Simulation summary

r²SCAN gives Sc2Ir5GeB2 (3 1 1) in P4/mbm a vacuum work function of 4.53 eV. Experimentally, TaNbW (bcc, Im-3m) has a Young's modulus of 316.7 GPa (film, nanoindentation). r²SCAN predicts that TaNbW in Fmm2 has a shear modulus G of 57 GPa and an E-modulus of 158 GPa. r²SCAN gives Li4MgHg (10-10) in P-3m1 an E_surf of 0.63 J/m². r²SCAN gives CuCdAlTe3 in C2221 an electronic contribution to the dielectric constant from r2SCAN of 8.20. Experiment gives Bi3SbO7 (P-1) a band gap of 2.71 eV (powder, UV-vis diffuse reflectance). HSE06+D3 predicts that Bi3SbO7 in P-1 has a calculated E_gap of 3.58 eV. r²SCAN predicts that FeRhO4 in Cmmm has a mean atomic volume of 9.9 Å³ per atom. r²SCAN+rVV10 predicts that CaGeI4 in C2/m has a shear modulus G of 9 GPa and an E-modulus of 22 GPa. r²SCAN+D4 predicts that Ce2PI2 in P-3m1 has a sliding barrier ΔE_slide of 0.94 meV/Å² and an energy barrier for interlayer sliding at the more resistant gap if two exist of 0.94 meV/Å². As measured, Pt2Al3 (P-3m1) has a formation enthalpy of -475 kJ/mol (quoted from the de Boer and Pretorius compilations). r²SCAN+rVV10 predicts that Pt2Al3 in P-3m1 has a formation enthalpy of -1.05 eV/atom. r²SCAN+rVV10 gives Ba2CaAs2 in Cmcm an area-weighted mean surface energy from the Wulff construction of 0.58 J/m², an area fraction of the dominant facet family in the Wulff shape of 42 %, a flatness of the equilibrium crystal habit of 1.034, a particle elongation (Gibbs–Wulff construction) of 1.12, an equilibrium crystal shape (ECS) sphericity Ψ of 0.89 and a formation energy of a 5 nm nanoparticle of -1.178 eV/atom. r²SCAN gives CuGa2Te4 (1 0 0) in I-4 an E_vac − E_VBM of 4.50 eV. r²SCAN predicts that TmCoSi3 in Cmmm has a mean atomic volume of 15.8 Å³ per atom. r²SCAN+U predicts that Lu7InW8O32 in C2 has a compression modulus of 168 GPa. r²SCAN+rVV10 predicts that Sc2RuAg in Fm-3m has a net magnetic moment μ of 0.00 μB/atom. r²SCAN+rVV10 predicts that Ni2ZrTe3 in P21/m has a compression modulus of 33 GPa. r²SCAN predicts that TaRu3 in P63/mmc has a mass per unit volume of 13.84 g/cm^3, an energy above the lowest-energy combination of other phases of 76 meV/atom, a cohesive energy of 6.90 eV/atom and a density of states at the Fermi level of 1.21 per eV per atom.